Calculated properties

When a Bi_Ta center in cubic KTaO3 (1 in 8) is calculated with HSE06, the theoretical max. energy gap near E_F is 2.347 eV and the theoretical ε(lowest unoccupied) − ε(highest occupied) is 2.347 eV. As measured, undoped KTaO3 (Pm-3m) has a band gap of 3.6 eV (powder, diffuse reflectance absorption spectroscopy).
When Ga substituting for In (site 4 of 6) in In3PAs2 (Pm) (1 in 12) is calculated with r2SCAN0, the theoretical max. energy gap near E_F is 1.664 eV and the theoretical ε(lowest unoccupied) − ε(highest occupied) is 1.664 eV. Experiment gives undoped In3PAs2 (alloy, F-43m) a band gap of 0.7 eV (0 K, transmission edge and photoluminescence).
When Li2SrSiO4 (I-42m) is calculated with HSE06, the theoretical max. energy gap near E_F is 6.944 eV and the theoretical ε(lowest unoccupied) − ε(highest occupied) is 6.944 eV.
We ran DD-RSH-CAM on a Cl_F center (6-fold site) in Cs2NaAuF6 (No. 139) (1 in 18) (remark: doubtful) and found that its theoretical max. energy gap near E_F is 6.178 eV.
When a Ge_Bi center in mullite-type Bi2Al4O9 (1 in 4) is calculated with r2SCAN+D3(BJ)-ATM (remark: doubtful), the theoretical max. energy gap near E_F is 1.290 eV.
We ran LDA+U+SOC on α-GeTe (No. 160) and found that its theoretical max. energy gap near E_F is 0.384 eV and its theoretical ε(lowest unoccupied) − ε(highest occupied) is 0.384 eV. In experiments on it, the optical gap is 0.5 eV.
When Cs2PdCl4 (No. 123) is calculated with HSE06, the theoretical max. energy gap near E_F is 3.431 eV and the theoretical ε(lowest unoccupied) − ε(highest occupied) is 3.431 eV.
We ran sX-LDA on RaCd2As2 (No. 164) and found that its theoretical max. energy gap near E_F is 0.422 eV and its theoretical ε(lowest unoccupied) − ε(highest occupied) is 0.422 eV.
When Bi3InSe6 (No. 11) is calculated with r2SCAN+D4, the theoretical max. energy gap near E_F is 0.652 eV and the theoretical ε(lowest unoccupied) − ε(highest occupied) is 0.652 eV. Measurements on Bi1.5In0.5Se3 (alloy, R-3m) find a band gap of 0.6 eV (film, optical).
When Mn3WO6 (No. 148) is calculated with HSE06 (remark: not the ground state), the theoretical max. energy gap near E_F is 2.436 eV, the theoretical ε(lowest unoccupied) − ε(highest occupied) is 2.436 eV and the highest spin magnetic moment among all atomic sites is 4.563 μB. When Mn3WO6 (Ni3TeO6-type, R3) is measured, the ordered moment is 4.4 μB (for Mn, 5 K, neutron powder diffraction).
We ran LDA on a Ge_In center (site 3 of 4) in In4TeS3 (No. 6) (25% Ge) and found that its theoretical max. energy gap near E_F is 0.292 eV and its theoretical ε(lowest unoccupied) − ε(highest occupied) is 0.000 eV.
We ran rVV10 on Ga substituting for Ta (site 1 of 2) in BiTaO4 (P-1) (1 in 4) and found that its theoretical max. energy gap near E_F is 2.432 eV and its theoretical ε(lowest unoccupied) − ε(highest occupied) is 0.366 eV. In experiments on undoped BiTaO4 (P-1), the band gap is 2.77 eV (powder, UV-visible diffuse reflectance).
We ran PBEsol on InBr (Cmcm) and found that its theoretical max. energy gap near E_F is 0.626 eV and its theoretical ε(lowest unoccupied) − ε(highest occupied) is 0.626 eV. In experiments on InBr (Cmcm), the band gap is 2.13 eV (an indirect exciton gap, at 2 K, by wavelength-modulated absorption, on a single crystal).
We ran v2-sregTM on SrZnB2O5 (No. 5) and found that its theoretical max. energy gap near E_F is 3.703 eV and its theoretical ε(lowest unoccupied) − ε(highest occupied) is 3.703 eV.
We ran r²SCAN on a Ni_Cd center in sphalerite-type CdTe (1 in 16) and found that its theoretical max. energy gap near E_F is 0.562 eV and its theoretical ε(lowest unoccupied) − ε(highest occupied) is 0.000 eV. As measured, undoped CdTe (zincblende, F-43m) has a band gap of 1.56 eV (300 K).
We ran HSE06 on an As_Se center in Cu2HgGeS2Se2 (No. 5) (1 in 8) and found that its theoretical max. energy gap near E_F is 0.555 eV and its theoretical ε(lowest unoccupied) − ε(highest occupied) is 0.000 eV.
When a Cd_Al center (next to 3 Sb and 1 Se) in Al5Sb3Se3 (No. 25) (1 in 20) is calculated with r2SCAN+SOC, the theoretical max. energy gap near E_F is 0.937 eV and the theoretical ε(lowest unoccupied) − ε(highest occupied) is 0.000 eV.
We ran HSE06 on a V_Al^0 center (site 1 of 2) in InAl4N5 (No. 44) (50-atom cell) and found that its theoretical max. energy gap near E_F is 1.475 eV, its theoretical ε(lowest unoccupied) − ε(highest occupied) is 1.170 eV, its M_tot per cell is 3 μB and its highest spin magnetic moment among all atomic sites is 0.559 μB. When Al0.8In0.2N (alloy, P63mc) is measured, the band gap is 4.44 eV (film, in the basal plane, 300 K, spectroscopic ellipsometry).
When BaMgH4 (No. 63) is calculated with revTPSS, the theoretical max. energy gap near E_F is 2.785 eV and the theoretical ε(lowest unoccupied) − ε(highest occupied) is 2.785 eV.
We ran HSE06 on PbSnO3 (No. 167) and found that its theoretical max. energy gap near E_F is 2.945 eV and its theoretical ε(lowest unoccupied) − ε(highest occupied) is 2.945 eV. Measurements on PbSnO3 (Fd-3m) find a band gap of 2.8 eV (powder, UV-vis diffuse reflectance).
When a V_N^0 center (site 5 of 6) in K2CdN12 (No. 12) (45-atom cell) is calculated with HSE06, the theoretical max. energy gap near E_F is 2.880 eV, the theoretical ε(lowest unoccupied) − ε(highest occupied) is 1.326 eV, the M_tot per cell is 1 μB and the highest spin magnetic moment among all atomic sites is 0.205 μB.
We ran SCAN0 on Ba3SrNb2O9 (No. 164) and found that its theoretical max. energy gap near E_F is 5.534 eV and its theoretical ε(lowest unoccupied) − ε(highest occupied) is 5.534 eV.
When Ba2Se3 (No. 109) is calculated with HSE06, the theoretical max. energy gap near E_F is 1.645 eV and the theoretical ε(lowest unoccupied) − ε(highest occupied) is 1.645 eV.
When Ge substituting for Sn in Sr2SnO4 (P42/ncm) (1 in 4) is calculated with HSE06, the theoretical max. energy gap near E_F is 4.599 eV and the theoretical ε(lowest unoccupied) − ε(highest occupied) is 4.599 eV. Experiment gives undoped Sr2SnO4 (Cmce) an optical gap of 4.6 eV (roughly, at an unstated temperature, by optical absorption).